First-principles data

At the OFR2 level, CsCl-type CoSi (space group Pm-3m) (+1% uniaxial strain along [111]) shows a net magnetic moment μ of 0.36 μB/atom.
At the HSE level, Zr2V2S7Se (space group Cm) (on the lattice of Zr2Sn2S7Se) shows a net magnetic moment μ of 0.17 μB/atom.
According to r2SCAN+rVV10, ZrVI6 (space group P-31m) has a net magnetic moment μ of 0.38 μB/atom.
At the GGA-PBEsol level, TaRuCoGa (space group #215) shows a net magnetic moment μ of 0.16 μB/atom.
At the GGA-PBEsol level, C₁₀H₈Cl₂CuI₂N₂ (space group #2) shows a net magnetic moment μ of 0.04 μB/atom.
According to LDA, beta-uranium disilicide has a net magnetic moment μ of 0.38 μB/atom.
According to WC, NiMoF₆ (space group #148) has a net magnetic moment μ of 0.00 μB/atom.
At the r2SCAN+rVV10 level, LaNiO3 (space group P4/mbm) shows a net magnetic moment μ of 0.20 μB/atom.
According to rVV10, TiMoReSe6 (space group P3m1) has a net magnetic moment μ of 0.05 μB/atom.
According to r2SCAN+rVV10, iron(II) niobate (FeNb₂O₆) (space group #136) has a net magnetic moment μ of 0.44 μB/atom.
According to OFR2, Au₆Mn₅ (space group #71) (at p = 16 GPa) has a net magnetic moment μ of 0.37 μB/atom.
At the HSE level, cubic quadruple perovskite LaMn₇O₁₂ (at p = 2 GPa) shows a net magnetic moment μ of 1.40 μB/atom. In the lab, LaMn7O12 (C2/m) shows a net moment of 0.2 μB/atom (a remanent moment, at a low temperature, by magnetisation measurements, on a polycrystal).
According to WC, HfZr3Co4Pt4In4 (space group P-43m) (spins parallel) has a net magnetic moment μ of 0.33 μB/atom.
According to AM05, Ti₃Ru (space group #225) (at p = 2.5 GPa) has a net magnetic moment μ of 0.00 μB/atom.
According to OFR2, VFeRhPt (space group #47) (remark: doubtful) has a net magnetic moment μ of 0.42 μB/atom.
At the SCAN+rVV10 level, Rb₃OsS₄ (space group #139) shows a net magnetic moment μ of 0.13 μB/atom.